[r2SCAN] Al6Te3SeS2, sheet: E_form = -0.64 eV atom⁻¹
[r2SCAN+D3(BJ)] TaWSe₂Te₂ (space group P3m1), substitutional As impurity at the Te site (AsTe) (next to 3 Ta), 1 in every 8 substituted: density of electronic states g(E) within roughly 0.4 eV on either side of the Fermi level = 0.385 states/eV per atom
[PBEsol] WMoC2 (space group Pmm2), neutral W vacancy, 32-atom cell, from the pure elements: ΔEf = 6.61 eV
[LDA (VWN)] WC-type TaN: density of electronic states g(E) within roughly 0.2 eV on either side of the Fermi level = 0.038 states/eV per atom
[PBE] CoNiAl₂(110) (space group Pmm2), slab thickness = 6.5 Å: density of electronic states g(E) within roughly 0.2 eV on either side of the Fermi level = 1.012 states/eV per atom
[rSCAN] alpha-GeSe (space group Pnma), sheet, 2L: electron affinity χ = 3.53 eV [lab value: GeSe (Pnma): electron affinity 4.27 eV (ionisation energy less the band gap)]
[MACE-MPA-0 (machine-learned potential)] Ti₂CN (space group R3̄m): volume per atom = 9.8 A^3/atom
[LDA] GaAl₂PAs₂(112̄0) (space group P3m1), slab thickness = 5.9 Å (remark: doubtful: it includes the strain energy of another functional's geometry): surface energy γ = 0.99 J/m2
[HSE06@PBE] α-quartz SiO₂(0001) (space group P3₂21), slab thickness = 16.3 Å: ionization potential (IP) = 9.76 eV [lab value: SiO2 (amorphous): ionisation energy 9.4 eV]
[PBEsol] Ni₃Si (space group R3̄m), +1.2% biaxial strain in the (111) plane: a = 4.953 Å, lattice parameter c = 5.949 Å
[PET-MAD-S 1.6 (machine-learned potential)] MgHgIn₄S₈ (space group F4̄3m): Voigt–Reuss–Hill shear modulus = 24.71 GPa, VRH Young's modulus = 66.46 GPa, maximum zone-centre vibrational frequency of the computational cell = 362.9 cm⁻¹, excess enthalpy over a mechanical mixture of I41/amd HgIn₂S₄ and I41/amd MgIn₂S₄ = 0.427 meV atom⁻¹, Poisson's ratio νH in the Hill approximation = 0.345, polycrystalline P-wave velocity = 4.627 km/s
[PBEsol] CaMg2Sb2 (space group P-3m1), (0001) surface, 22.4 Å film: surface energy γ = 0.59 J/m2
[TPSS] Mg₃ZnO₄(112̄0) (space group P3m1), slab thickness = 6.4 Å: calculated energy band gap = 2.56 eV
[LDA] In₂GaAlO₆ (space group Cm), neutral O vacancy (VO) (site 1 of 6), relative to the pure elements, supercell of 30 atoms (remark: doubtful: it includes the strain energy of another functional's geometry): ΔEf = 4.61 eV
[HSE06@PBE] Sn₂SeTe(112̄0) (space group R3̄m), slab thickness = 8.7 Å: calculated Eg (direct) = 1.142 eV
[PBE] Al₅P₄As (space group R3m): a = 3.924 Å, lattice parameter c = 48.07 Å, ρ = 2.593 g/cm3, ⟨dNN⟩ = 2.391 Å, shortest nearest-neighbor distance = 2.383 Å
[HSE06] WO₃ (space group P4̄2₁m), substitutional F impurity at the O site (FO) (next to 1 W), 1 in every 24 substituted (remark: doubtful): cell spin magnetic moment = 0.500 μ_B, largest on-site spin moment = 0.073 μ_B
[r2SCAN] Hf₂CN (space group C2/m), neutral C vacancy (VC), supercell size: 32 atoms: average outward displacement of the defect's nearest neighbors = 0.080 Å, largest displacement of a host atom = 0.095 Å
[SevenNet-l3i5 (machine-learned potential)] CrFeTe₂ (space group P3̄m1): volume per atom = 20.5 A^3/atom
[r2SCAN] Na4SSe (space group P4/mmm), (101) surface, 11.5 Å film: surface energy γ = 0.28 J/m2
[PBE] gahnite (ZnAl₂O₄), neutral O vacancy (VO), relative to the pure elements, supercell of 28 atoms: ΔEf = 5.64 eV
[HSE06@PBE] RbBSe3 (space group P21/c), (010) surface, 12.3 Å film: calculated Eg (direct) = 2.744 eV
[WC] PtTe(112̄0) (space group R3̄m), slab thickness = 5.9 Å (remark: doubtful: it includes the strain energy of another functional's geometry): surface energy γ = 1.14 J/m2
[LDA] SiS2-type BeBr₂ (remark: doubtful: it includes the strain energy of another functional's geometry): E_form = -1.29 eV atom⁻¹ [lab value: formation enthalpy -369.7 kJ/mol (298 K)]
[PBEsol] NbAs₂(100) (space group C2/m), slab thickness = 4.1 Å: surface energy γ = 1.27 J/m2
[HSE06@PBE] wurtzite ZnO (space group P63mc), (10-10) surface, 8.4 Å film: ionization potential (IP) = 7.34 eV [lab value: ionisation energy 7.82 eV ((10-10) face)]
[MACE-MPA-0 (machine-learned potential)] Sc₃InN₄ (space group C2/m): volume per atom = 11.8 A^3/atom
[r2SCAN] MgZnCd₆S₃Se₅ (space group Cm): average electron effective mass = 0.13 mₑ
[r2SCAN+D3(BJ)-ATM] GaAlB₄N₆ (space group Cm), neutral N vacancy (VN) (site 6 of 6), supercell size: 36 atoms: cell spin magnetic moment = 1 μ_B, largest on-site spin moment = 0.094 μ_B
[PBEsol] PtPdSi (space group C2/m), (100) surface, 13.1 Å film: calculated energy band gap = 0.00 eV
[optB88-vdW] RhGe(100) (space group Pnma), slab thickness = 8.5 Å: work function φ = 4.82 eV
[r2SCAN] TiNbCu2 (space group P2/m), (100) surface, 14.4 Å film (remark: doubtful: it includes the strain energy of another functional's geometry): surface energy γ = 2.23 J/m2